DFT results

Ni₁₅VSi₈O₃₂ (#8) / r2SCAN+U / ΔHf: -2.02 eV atom⁻¹
Ti₃SnO₈ (#12) / DFT-HSE06 / ΔHf: -2.67 eV atom⁻¹
NaYSnO₄ (#62) / r2SCAN+rVV10 / ΔHf: -2.66 eV atom⁻¹
BiPd3Te3 (P3m1) / r2SCAN+rVV10 / ΔHf: -0.33 eV atom⁻¹
Li2HfO3 (Immm) / DFT-r2SCAN / ΔHf: -3.00 eV atom⁻¹ [measured: Li2HfO3 (monoclinic, C2/c): formation enthalpy = -1774 kJ/mol (298 K)]
Nb₂AuB (#63) / DFT-r2SCAN / ΔHf: -0.43 eV atom⁻¹
K₃CaY₃Sc₆Ni₆Bi₈Se₃ (#156) / r2SCAN+rVV10 / ΔHf: -0.98 eV atom⁻¹
TiRe₄Si (#65) / DFT-r2SCAN / ΔHf: -0.39 eV atom⁻¹
LaIr₄Hg (#186), nonmagnetic calculation / DFT-r2SCAN / ΔHf: -0.29 eV atom⁻¹
Ca3Ge2Si(BO3)6 (P-1) / DFT-r2SCAN / ΔHf: -2.70 eV atom⁻¹
Ca₃Hf₇C₇O₃ (#123) / DFT-r2SCAN / ΔHf: -1.67 eV atom⁻¹
wurtzite magnesium telluride (#186) / DFT-HSE06 / ΔHf: -1.04 eV atom⁻¹ [measured: formation enthalpy = -208 kJ/mol, or -1.08 eV/atom (powder, tabulated experimental enthalpy)]
lanthanum nitride (LaN) (#129) / vdW-DF3-opt2 / ΔHf: -1.49 eV atom⁻¹ [measured: LaN (Fm-3m): formation enthalpy = -1.56 eV/atom (298 K)]
MgRh₃B (#221) / r2SCAN+rVV10 / ΔHf: -0.39 eV atom⁻¹
zirconium diarsenide (ZrAs₂) (#62) / DFT-r2SCAN / ΔHf: -0.96 eV atom⁻¹
Ba₃PtZrSe₂S₄ (#9) / DFT-r2SCAN / ΔHf: -1.88 eV atom⁻¹
zinc tin phosphide (ZnSnP₂) (#166) / r2SCAN+rVV10 / ΔHf: -0.18 eV atom⁻¹ [measured: ZnSnP2 (I-42d): formation enthalpy = -86.6 kJ/mol, or -0.224 eV/atom]
NaSr₂Hf₄Zn₁₂ (#160) / r2SCAN+rVV10 / ΔHf: -0.24 eV atom⁻¹
ScZr₅ZnSb (#71) / DFT-r2SCAN / ΔHf: -0.32 eV atom⁻¹
titanium(IV) carbonate (Ti(CO₃)₂) (#147) / DFT-r2SCAN / ΔHf: -1.97 eV atom⁻¹
SiSeS (#14) / r2SCAN+rVV10 / ΔHf: -0.62 eV atom⁻¹
Zr₉Ga₂C₆ (#162) / DFT-r2SCAN / ΔHf: -0.85 eV atom⁻¹
Li₂H₃IO₆ (#173) / r2SCAN+rVV10 / ΔHf: -1.16 eV atom⁻¹
TlPbIn₉Hf₃(BO₃)₁₄ (#146) / DFT-r2SCAN / ΔHf: -2.47 eV atom⁻¹